DFT results

Ga₆As₃P₂Sb in Cm, monoclinic, ε_[001] = +3%, uniaxial | r²SCAN+D3(BJ) | median energy of the optical transitions: 3.368 eV
Na₆GeSO₈ in I4₁/amd, tetragonal | MACE-MPA-0 (machine-learned potential) | bulk modulus: 44 GPa
Mg₇CuO₈ in R-3m, rhombohedral, under an applied pressure of 15 GPa | DFT-PBEsol | net moment: 0.06 μB/atom
Zr₄VN₅ in R-3m, rhombohedral | WC | density of states within about 0.2 eV of the Fermi level: 0.458 states/eV per atom
RuPt₄Zn in P4/mmm, tetragonal | DFT-r2SCAN (remark: doubtful: it includes the strain energy of another functional's geometry) | energy of formation: -0.21 eV/atom
LaPt₃ in Pm-3m, cubic | PET-OMat-S (machine-learned potential) | bulk modulus: 134 GPa
CoAl2SO8 in Cmmm | r²SCAN-L | largest spin moment on one atom: 0.669 μB
Y₂Zn₁₇ in R-3m, rhombohedral | BEEF-vdW | density of states within about 0.4 eV of the Fermi level: 0.264 states/eV per atom
monoclinic FeNbO₄ in P2/c, monoclinic, (001) plane strained biaxially by +2%, remaining dimensions unchanged | DFT-HSE06 | calculated band gap: 3.20 eV; vs experiment: unstrained FeNbO4 (monoclinic, P2/c): optical gap = 2.04 eV (powder, diffuse reflectance)
Mn₂FePtNi₂ in P3m1, trigonal | SOGGA | net moment: 1.78 μB/atom
CaCdMo₂O₈ in I-4, tetragonal | DFT-PBEsol | bulk modulus: 92 GPa
Cs₂Sr₂AsSb in P4mm, tetragonal | DFT (LDA) | volume: 40.9 Å³/atom
TaSn₂ in Fddd, orthorhombic | DFT-r2SCAN | volume: 22.4 Å³/atom; vs experiment: volume = 22.04 Å³/atom (diffraction)
high-temperature BaSiO₃, biaxially strained by -2.4% in the (100) plane | rigid-ion Morse (force field) | volume: 15.9 Å³/atom
Co₅PtCu in I4mm, tetragonal | AM05 | calculated band gap: 0.00 eV
CsCdP₃O₆ in R3, rhombohedral | MACE-MPA-0 (machine-learned potential) | energy of formation: -1.85 eV/atom
CsTiSe2 in C2/c, -1% biaxial strain in the (100) plane | DFT-r2SCAN | volume: 35.6 Å³/atom
LaNi₇O₁₂ in Im-3, cubic, under an applied pressure of 9 GPa | DFT-PBEsol | net moment: 0.18 μB/atom
Ti₃MoIr₄ in R-3m, rhombohedral, using the Ti₃MoCo₄ cell parameters | DFT-PBEsol | density of states within about 0.2 eV of the Fermi level: 0.679 states/eV per atom
Ti₃S₂SeTe₃ in R3, rhombohedral | rev-vdW-DF2 | density of states within about 0.2 eV of the Fermi level: 0.485 states/eV per atom
UBC in Cmcm, +2.4% biaxial strain in the (001) plane | DFT-PBEsol (remark: without LO-TO splitting) | top optical phonon: 917 cm-1
Sc2TaNbO8 in Pnc2, at 12 GPa | DFT-PBEsol | volume: 10.8 Å³/atom
YbPd3B in Pm-3m | DFT-r2SCAN | density of states within about 0.2 eV of the Fermi level: 3.154 states/eV per atom
Mn₂Pt₃Pd₃ in P1, triclinic | DFT-r2SCAN (remark: doubtful: it includes the strain energy of another functional's geometry) | energy of formation: -0.28 eV/atom
LiO₂ in Fm-3m, cubic | DFT-HSE06 | density of states within about 0.2 eV of the Fermi level: 0.555 states/eV per atom | mean Fermi velocity: 7.746 10⁵ m/s | energy relative to the Pnnm structure: 1495 meV/atom
Mg₃Cd₂HgSe₆ in P3m1, trigonal, under an applied pressure of 2 GPa | DFT (LDA) | mean electron mass: 0.10 m_e
Ag₂ZnGeSSe₃ in Cm, monoclinic | LMBJ (remark: doubtful) | hole mass (harmonic mean over directions): 0.480 m_e
La2Cu2Se5 in P42/m | DFT-r2SCAN | volume: 25.4 Å³/atom
Y₆RuO₁₂ in R-3, rhombohedral | LAK (remark: doubtful: it includes the strain energy of another functional's geometry) | energy of formation: -3.36 eV/atom
ordered CaAl₁.₅Ga₂.₅ in P2, monoclinic | DFT-r2SCAN (remark: doubtful) | energy relative to the C222 order: 57.40 meV/atom
GaVO₄ in P1, triclinic | SOGGA (remark: doubtful: it includes the strain energy of another functional's geometry) | energy of formation: -2.10 eV/atom
PdMn₂B in Cmcm, orthorhombic | DFT-PBEsol (remark: not the ground state) | energy of formation: -0.15 eV/atom